DFT results

1. SeTeW in P-3m1: r2SCAN+rVV10 V/N 23.2 Å³ per atom
2. Li2N2O3S3 in C2, +2% uniaxial strain along [100], other dimensions held: r2SCAN meta-GGA computed E_g 0.96 eV
3. F2LuSe2Y in R-3m, +0.8% biaxial strain in the (0001) plane: DFT (PBE) min. optical phonon freq. at Γ (imag. as negative) 40.19 1/cm, average electronic part of the relative permittivity 5.513
4. tungsten disulphide in P21/c, -1% uniaxial strain along [001]: DFT (PBEsol) V/N 16.6 Å³ per atom [observed: unstrained WS2 (R3m): volume 17.74 Å³/atom (diffraction)]
5. Mn4O8SiSn in I-4m2: PBE+U a-axis length 6.186 Å, c 8.695 Å
6. platinum monobismuthide in P63/mmc, on the lattice of PtSn: DFT (PBEsol) min. optical phonon freq. at Γ (imag. as negative) 96.21 1/cm
7. GaInO3 in I4/mcm: DFT (PBE) E_f -1.43 eV atom⁻¹
8. LuGaO3 in I4/mcm: DFT (PBE) V/N 11.0 Å³ per atom
9. palladium: LAK V/N 16.4 Å³ per atom [observed: volume 14.71 Å³/atom (diffraction)]
10. WZrS4 in P-6m2: DFT-LDA E_f -1.25 eV atom⁻¹
11. CoGeZr in Pnma: DFT (PBE) a-axis length 6.565 Å, cell parameter along the b axis 3.946 Å, c 7.228 Å
12. FeNi5 in P-3m1, at 8 GPa: DFT (PBEsol) magnetization M 0.95 μB per atom
13. C4Ge3Si7 in Cm: DFT (PBE) V/N 14.4 Å³ per atom
14. CuSnO2 in Imma, +2% biaxial strain in the (100) plane: PET-OMat-S (machine-learned potential) V/N 19.1 Å³ per atom
15. Rh2TiW in P4/mmm: CHGNet 0.3.0 (machine-learned potential) V/N 15.0 Å³ per atom
16. Co3Ir in Pm-3m, on the lattice of TiCo3: DFT (PBEsol) mean Fermi speed 2.986 10⁵ m/s, highest spin moment of any atom 1.202 μ_B
17. N8Si3Ti3 in R3: RPBE computed smallest direct gap 1.788 eV
18. CdPbSe2 in R-3m, at 1 GPa: r2SCAN meta-GGA orientationally averaged effective hole mass (harmonic average) 0.472 mₑ
19. platinum dibismuthide in P31m, +1.2% biaxial strain in the (0001) plane: DFT (PBEsol) computed E_g 0.00 eV [observed: unstrained PtBi2 (trigonal layered, P31m): band gap 0 eV (metallic, no gap)]
20. C6Hf5Nb in C2/m, +2.4% biaxial strain in the (001) plane: r2SCAN meta-GGA d_max from Hf to its first coordination shell 2.360 Å, lattice strain Δd/d_0 of the (001) planes -1.142 %
21. CdTe2Zn in R3m, -2% biaxial strain in the (0001) plane: DFT (PBE) a-axis length 4.426 Å, c 22.57 Å, mass density 5.632 g/cc, average distance from each atom to its closest neighbor 2.709 Å, minimum first-shell coordination distance d_min of Zn 2.669 Å, d_max from Zn to its first coordination shell 2.697 Å
22. strontium dibromide in Fm-3m, on the lattice of SrCl2: DFT (PBEsol) bulk modulus B 65 GPa
23. Al2InN8Sc3Y2 in Pmm2, +1.8% shear strain between [100] and [010]: r2SCAN meta-GGA average distance from each atom to its closest neighbor 2.190 Å, minimum first-shell coordination distance d_min of Y 2.281 Å, d_max from Y to its first coordination shell 2.480 Å
24. Au6CdSe6Zr in R3: DFT (PBE) orientationally averaged effective hole mass (harmonic average) 0.759 mₑ, VRH shear modulus G 8.72 GPa, Hill-averaged Young's modulus 23.07 GPa, second-order elastic constant C11 25.55 GPa, second-order elastic constant C12 14.40 GPa
25. MoO6V3 in R3, +2.4% biaxial strain in the (0001) plane: HSE06 hybrid DFT (remark: doubtful) highest spin moment of any atom 2.188 μ_B
26. CdMgSSe in P3m1: PET-OMat-S (machine-learned potential) E_f -0.98 eV atom⁻¹
27. YLuTaNbO8 in P2: MACE-MPA-0 (machine-learned potential) V/N 12.4 Å³ per atom
28. CSiTaZr in R3m: DFT (PBE) mass density 8.575 g/cc, average distance from each atom to its closest neighbor 2.356 Å, a-axis length 3.226 Å, c 20.13 Å
29. NbSeTe in P63mc: DFT-LDA (remark: doubtful: it includes the strain energy of another functional's geometry) E_f -0.66 eV atom⁻¹
30. BKLi2N2 in I4/mmm: DFT (PBE) V/N 11.9 Å³ per atom
31. C2HfSi in R3m: DFT (PBE) (remark: doubtful) orientationally averaged effective hole mass (harmonic average) 1.318 mₑ
32. boron antimonide, 2D form: DFT (PBE) E_f 0.84 eV atom⁻¹